First-principles data

Crystal  Symmetry  System  Theory  Result  experiment
YGa4N5  R-3m, #166  -  PBEsol  CBM effective mass 0.25 m_e  -
MgZnGe4O10  Amm2  -  r2SCAN  calculated bandgap 2.63 eV  -
Mg14AgSb  P-6m2, #187  [0001] axis strained uniaxially by +1%  r2SCAN  mean lateral strain ε_lat -0.165 %  -
SnOS  P4/nmm, #129  -  PET-OMat-S (machine-learned potential)  softest optical mode frequency at q = 0 (negative if unstable) -95.26 1/cm  -
HgGaS2  P-6m2, #187  -  HSE06  calculated bandgap 0.48 eV  -
ordered NbW0.5Mo0.5S4  Pmm2, #25  biaxial ε∥ = -1%, (010) plane  PBE+D3(BJ)  calculated bandgap 0.00 eV  -
dhcp aluminum  P63/mmc, #194  -  r2SCAN  density of electronic states g(E) within roughly 0.2 eV on either side of the Fermi level 0.369 states/eV per atom; average vF 13.77 10⁵ m/s  -
InLiO  Pmmm, #47  9 GPa  PET-OMat-S (machine-learned potential)  average volume per atom 12.3 Å3/atom  -
karrooite (MgTi2O5)  Cmcm  +4.5% shear strain between [010] and [001]  rigid-ion Morse (force field)  total energy per atom referenced to zero strain 4.760 meV per atom; stress in shear 2.936 GPa  -
rubidium tetrachloropalladate  P4/mmm, #123  biaxial ε∥ = +2.4%, (001) plane  PBE  out-of-plane strain normal to (001) -1.560 %  -
BaZnNF  P4/nmm  -  HSE06@PBE  calculated minimum direct energy gap 2.614 eV  -
SnReS2Se2  P3m1, #156  -  rev-vdW-DF2  enthalpy of formation -0.20 eV per atom  -
ordered AlP0.5As0.5  P3m1, #156  -  PBE  calculated bandgap 1.70 eV  -
NiW  Pmm2, #25  -  PBEsol  mass density 15.37 g cm⁻³; mean nearest-neighbor separation 2.541 angstrom; a-axis lattice constant 2.633 angstrom; cell length b 3.700 angstrom; lattice parameter c 8.068 angstrom; ⟨dNN⟩ (W site, 12-fold coordination) 2.670 angstrom  -
ordered Ba0.5Ca0.5HfO3  I-42m, #121  1.5 GPa  HSE06@PBE  calculated minimum direct energy gap 5.968 eV  -
ordered Cd0.5Zn0.5S0.75Se0.25  P3m1, #156  -  PBE  hole effective mass (harmonic mean over directions) 0.319 m_e; isotropic shear modulus μ (Hill approximation) 21.68 GPa; E_VRH 57.72 GPa; elastic modulus C11 85.49 GPa; elastic modulus C12 44.04 GPa  -
HfZrW3Ti3Si8  Pmm2, #25  biaxial ε∥ = +2.4%, (001) plane  PBE  a-axis lattice constant 3.212 angstrom; cell length b 8.269 angstrom; lattice parameter c 9.651 angstrom; mass density 7.707 g cm⁻³; mean nearest-neighbor separation 2.660 angstrom; shortest center-to-vertex distance in the Zr coordination polyhedron 2.763 angstrom  -
ordered Ga0.5Al0.5P0.5Sb0.5  Pmm2, #25  with the lattice vectors of GaAlAsSb  PET-OMat-S (machine-learned potential)  incompressibility 44 GPa  -
4H-silicon carbide  P63mc, #186  biaxial ε∥ = -0.75%, (0001) plane  r2SCAN  average volume per atom 10.3 Å3/atom  unstrained SiC (R3m): volume = 10.36 Å³/atom (diffraction)
Fe2Co4InSi  R-3m, #166  +3% biaxial strain in (0001), no Poisson relaxation  PBE  magnetic moment per atom 1.37 μB per atom  -
SnWO5  Pmc21, #26  [001] axis strained uniaxially by +2%  r2SCAN  softest optical mode frequency at q = 0 (negative if unstable) 38.84 1/cm; average high-frequency dielectric constant 3.534; n∞ (orientational average) 1.880  -
Hf6NiSb2  P-62m, #189  biaxial ε∥ = -0.5%, (0001) plane  PBEsol  density of electronic states g(E) within roughly 0.2 eV on either side of the Fermi level 0.607 states/eV per atom; total energy per atom referenced to zero strain 0.744 meV per atom; average in-plane stress (tensile positive) -1.219 GPa  -
ordered Sn0.5Ge0.5C7  P-4m2, #115  +1% biaxial strain in (001), no Poisson relaxation  PBE  total energy per atom referenced to zero strain 3.386 meV per atom; average in-plane stress (tensile positive) 6.934 GPa  -
CaSe2  I4/mmm  +3% uniaxial strain along [001]  PBE+D3(BJ)  a-axis lattice constant 3.904 angstrom; lattice parameter c 10.20 angstrom; mass density 4.232 g cm⁻³; mean nearest-neighbor separation 2.649 angstrom; shortest center-to-vertex distance in the Se coordination polyhedron 2.462 angstrom; largest Se–ligand distance in the first coordination shell 2.462 angstrom  -
cubic tantalum nitride  -  -  LAK  incompressibility 332 GPa  TaN (P-6m2): bulk modulus = 369 GPa (powder, synchrotron XRD in a diamond anvil cell to 41 GPa)
Ta2GaC MAX phase  P63/mmc  +1% uniaxial strain along [0001]  PBE  a-axis lattice constant 3.111 angstrom; lattice parameter c 13.76 angstrom; mass density 12.77 g cm⁻³; mean nearest-neighbor separation 2.348 angstrom; shortest center-to-vertex distance in the C coordination polyhedron 2.184 angstrom; largest C–ligand distance in the first coordination shell 2.184 angstrom  unstrained Ta2GaC (MAX phase, P63/mmc): a = 3.1, c = 13.57 Å; unstrained Ta2GaC (P63/mmc): density = 13.05 g/cm³ (theoretical density from lattice parameters)
FeCoB2  Pmc21  +0.8% uniaxial strain along [001]  MACE-MPA-0 (machine-learned potential)  total energy per atom referenced to zero strain 0.409 meV per atom; uniaxial tensile stress (negative in compression) 2.112 GPa  -
divanadium carbide  Fd-3m, #227  -  PET-OMat-S (machine-learned potential)  softest optical mode frequency at q = 0 (negative if unstable) 187.1 1/cm  -
ScInGa2O6  R3, #146  -  SevenNet-0 (machine-learned potential)  softest optical mode frequency at q = 0 (negative if unstable) 140.5 1/cm  -
Eu4Au7Sn9  P-4m2, #115  -  PBE+U  average volume per atom 26.3 Å3/atom  -
BaSrPdO3  Imm2, #44  6 GPa  PBEsol  a-axis lattice constant 3.598 angstrom; cell length b 3.969 angstrom; lattice parameter c 12.82 angstrom; mass density 6.882 g cm⁻³; mean nearest-neighbor separation 2.175 angstrom; shortest center-to-vertex distance in the Ba coordination polyhedron 2.544 angstrom  -
HfSn3O8  I-42m, #121  -  HSEsol  calculated bandgap 3.25 eV  -